Simulation summary

Q: What does PBEsol give for monoclinic Ge₃Se₂Te [P2₁/m]?
A: The lattice constant a is 6.844 Å, the lattice constant b is 3.957 Å, the lattice constant c is 10.74 Å, the density is 5.879 g/cm³, the mean distance to the nearest neighbour is 2.718 Å and the β of the conventional cell is 102.2 °.

Task: estimate the r2SCAN result for the (100) surface of CeCu2Si2 [I4/mmm] (6.0 Å film) (remark: doubtful).
Answer: density of states within about 0.2 eV of the Fermi level 1.416 states/eV per atom

Q: What does r2SCAN give for substitutional Ni on the Fe site (Ni_Fe) (site 2 of 2) in tetragonal Fe₄Pt₅Pd [P4/mmm] (25% Ni-doped)?
A: The density of states within about 0.4 eV of the Fermi level is 0.794 states/eV per atom, the spin polarisation near the Fermi level is -49.55 %, the net spin moment of the cell is 12.59 μB and the largest spin moment on one atom is 3.296 μB.

Q: What does r²SCAN+SOC give for neutral antisite C on the Ge sublattice (C_Ge) (site 1 of 4) in monoclinic Ge₂Si₃C₂ [Cm] (42 atoms per supercell, pure elements as reference) (remark: doubtful: it includes the strain energy of another functional's geometry)?
A: The formation energy is -1.43 eV.

Task: estimate the r2SCAN result for Zn substituting for Bi in Bi2Fe4O9 [Pbam] (1 in 4) (remark: not the ground state).
Answer: net spin moment of the cell 39 μB and largest spin moment on one atom 4.022 μB

Q: What does r2SCAN give for substitutional Ag on the Zn site (Ag_Zn) in triclinic ZnInGa₃ [P1] (1 out of 5)?
A: The substitution energy is -0.07 eV.

Task: estimate the HSE06 result for the (100) facet of tetragonal ordered PbSe₀.₅Te₀.₅ [P4/nmm] (8.9 Å thick).
Answer: computed smallest direct gap 1.457 eV
Experiment gives bulk PbSe0.5Te0.5 (alloy, Fm-3m) a band gap of 0.3 eV (300 K, optical gap).

Q: What does HSE06 give for the (100) facet of orthorhombic ordered In₀.₆Ga₀.₂Al₀.₂Sb [Imm2] (9.0 Å thick)?
A: The surface energy is 0.46 J/m².

Task: estimate the PET-OMAD-S (machine-learned potential) result for the (101) facet of tetragonal BaScAu [P4/nmm] (12.1 Å thick).
Answer: surface energy 0.72 J/m²

Q: What does BEEF-vdW give for orthorhombic SrPb₄SeS₄ [Imm2]?
A: The computed band gap is 1.20 eV.

Q: What does r2SCAN give for Y substituting for Ra in Ra2SrPtO6 [Fm-3m] (1 in 8)?
A: The lattice constant a is 8.589 Å, the mean distance from the doped site to its 12 nearest neighbours is 2.846 Å and the change in volume per atom is -2.192 %.

Q: What does PBEsol give for substitutional Mn on the Ni site (Mn_Ni) in hexagonal Ta₃NiS₆ [P6₃22] (1 out of 4)?
A: The density of states within about 0.4 eV of the Fermi level is 0.485 states/eV per atom and the spin polarisation near the Fermi level is 0.03 %.

Q: What does r2SCAN give for a neutral Cu-on-Se antisite in CuMn2InSe4 [I-42m] (32-atom cell, from the pure elements) (remark: doubtful: it includes the strain energy of another functional's geometry)?
A: The formation energy is 3.21 eV.

Q: What does HSE06 give for the (110) facet of tetragonal ZnSnBi₂ [I4̄2d] (9.1 Å thick) (remark: doubtful: it includes the strain energy of another functional's geometry)?
A: The surface energy is 0.38 J/m².

Task: estimate the r2SCAN result for the (110) facet of tetragonal TiAu₂Al [P4/mmm] (8.6 Å thick).
Answer: largest spin moment on one atom 1.235 μB

Task: estimate the PBEsol result for Se substituting for S (site 3 of 3) in Ag2SiS3 [P21/c] (1 in 12).
Answer: substitution energy 0.31 eV